Simulation summary

DFT (PBEsol) gives cubic Na2PtH6 (sodium platinum hydride) [Fm-3m] a static dielectric constant ε0 of 7.0.

DFT (PBEsol) predicts that Sr2PdHgO4 [P4/mmm] has a lattice parameter a of 3.887 angstrom, a lattice constant c of 9.369 angstrom, a crystallographic density Dx of 6.409 g/cm³ and an average nearest-neighbor distance ⟨dNN⟩ of 2.140 angstrom.

PET-OMat-S (machine-learned potential) predicts that triclinic SnHfMg4Si2N8 [P1] has a bulk elastic modulus of 140 GPa.

DFT (PBE) predicts that monoclinic trititanium pentoxide [C2/m] (remark: doubtful) has an average DOS within approximately ±0.4 eV of the Fermi level of 0.401 states/eV per atom.

HSE06@PBE predicts that Ga5AlN6 [Cm] has a calculated energy gap of 3.56 eV.

MACE-MPA-0 (machine-learned potential) gives tetragonal CsCa2Nb3O10 (cesium calcium niobium oxide) [P4/mmm] a formation energy from the elements of -2.85 eV per atom.

Experimentally, Mg0.5Zn0.5O (alloy) has a band gap of 4.5 eV (film). HSE06@PBE predicts that tetragonal MgZnO2 (magnesium zinc oxide) [P-4m2] has a calculated energy gap of 3.65 eV.

SevenNet-l3i5 (machine-learned potential) gives CdZn3O4 [C2/m] a V/N of 11.1 Å³/atom.

DFT (r2SCAN) gives an isolated sheet of ZrSSe (in the SnSSe lattice) an IP of 6.20 eV.

DFT (PBEsol) gives trigonal GaInPAs [P3m1] (biaxial ε∥ = -0.8%, (0001) plane) an energy difference ΔE with respect to the unstrained lattice of 1.431 meV per atom and a mean biaxial stress (tension positive) of -1.140 GPa.

r²SCAN+rVV10 predicts that monoclinic Cd3GeO4 [Cm] has a crystallographic density Dx of 7.215 g/cm³, an average nearest-neighbor distance ⟨dNN⟩ of 2.083 angstrom, a lattice parameter a of 4.613 angstrom, a b lattice parameter of 4.466 angstrom, a lattice constant c of 10.76 angstrom and an angle between the a and c axes of the conventional cell of 100.4 degrees.

DFT (PBE) predicts that monoclinic Sc7InN8 (scandium indium nitride) [P2/m] ((001) plane strained biaxially by +3%, remaining dimensions unchanged) has a me* of 0.29 mₑ.

SevenNet-0 (machine-learned potential) predicts that monoclinic zinc metavanadate [C2/m] (biaxial ε∥ = +0.8%, (100) plane) has an energy difference ΔE with respect to the unstrained lattice of 0.938 meV per atom and a mean biaxial stress (tension positive) of 1.409 GPa.

SCAN predicts that Pb7S4Se3 [R3m] (remark: doubtful: it includes the strain energy of another functional's geometry) has an E_rel (reference: R-3m ordering, 29% unlike pairs) of -0.068 meV per atom.

DFT (PBEsol) gives tetragonal intermetallic EuGaAl3 [I-4m2] (biaxial ε∥ = -1%, (001) plane) a magnetic moment of 1.39 μB per atom.

As measured, YAlO3 (P63/mmc) has a volume of 12.34 Å³/atom (diffraction). DFT (PBEsol) predicts that rhombohedral yttrium orthoaluminate [R-3c] has a V/N of 10.0 Å³/atom.

DFT (r2SCAN) gives monoclinic HfZrTi2O8 (hafnium zirconium titanium oxide) [Cm] (-3% strain along [010], no Poisson relaxation) a calculated energy gap of 3.89 eV.

SevenNet-l3i5 (machine-learned potential) gives Sr2ZrRuO6 [P4/mmm] (-1.5% uniaxial strain along [001]) an energy difference ΔE with respect to the unstrained lattice of 2.499 meV per atom and a uniaxial stress σ (positive in tension) of -3.924 GPa.

DFT (r2SCAN) predicts that ThTc2Si2 [I4/mmm] (-1.6% biaxial strain in the (001) plane) (remark: doubtful: the k-mesh, or the interpolation on it, may be too coarse) has a min. Si–1NN distance of 2.422 angstrom and a largest Si–ligand distance in the first coordination shell of 2.586 angstrom.

DFT (LDA) gives rhombohedral Mo2CoNiSi2 (molybdenum cobalt nickel silicide) [R-3m] an average DOS within approximately ±0.2 eV of the Fermi level of 0.668 states/eV per atom.

DFT (PBE) gives cubic ScAl3N4 (scandium aluminum nitride) [Pm-3m] a me* of 0.40 mₑ.

PBE+D3 predicts that monoclinic Rb6GaAlO6 (rubidium gallium aluminum oxide) [Cm] (biaxial ε∥ = -3.6%, (001) plane) has a calculated energy gap of 2.56 eV.

DFT (PBEsol) gives rhombohedral magnesium germanium nitride [R3m] (biaxial ε∥ = +1.6%, (0001) plane) a V/N of 12.3 Å³/atom.

In experiments on Cr3Se4 (C2/m), the density is 5.818 g/cm³ (monoclinic, NiAs-related, X-ray density, X-ray diffraction) and b = 3.607 Å (diffraction, on the paper's own axes). DFT (PBEsol) gives Cr3Se4 [C2/m] a crystallographic density Dx of 6.014 g/cm³, an average nearest-neighbor distance ⟨dNN⟩ of 2.497 angstrom, a lattice parameter a of 12.95 angstrom, a b lattice parameter of 3.592 angstrom, a lattice constant c of 6.305 angstrom and an angle between the a and c axes of the conventional cell of 117.3 degrees.